Computed values

HSE06@PBE predicts that a 2D form of GaS (space group R-3m) (3 layers) has an ionization energy of 6.24 eV. As measured, GaS (P63/mmc) has an ionisation energy of 6.5 eV (ultraviolet photoemission in ultrahigh vacuum).
PBE predicts that the point defect Sc(Zr) (site 1 of 2) in ZrSiC2 (space group P3m1) (1 in 8) (remark: doubtful) has a total spin magnetic moment of the cell of 0.135 μB and a largest on-site spin moment of 0.011 μB.